Computed values

* CsCoO2 [P4/nmm]: HISS (remark: not the ground state) elastic tensor component C33 14.21 GPa, elastic tensor component C44 13.64 GPa, largest atomic spin magnetic moment 2.978 μB, isotropic Poisson ratio (VRH) 0.243 [measured: CsCoO2 (Cmce): ordered moment 2.628 μB (for Co, 300 K, neutron powder diffraction)]
* Al3NbRh2 [P4/mmm, No. 123]: HSE elastic tensor component C33 273.5 GPa, elastic tensor component C44 129.6 GPa, isotropic Poisson ratio (VRH) 0.272, longitudinal sound speed in the polycrystalline material 6.656 km/s, shear sound speed (polycrystalline) 3.726 km/s, Debye characteristic temperature from elastic data 509.8 K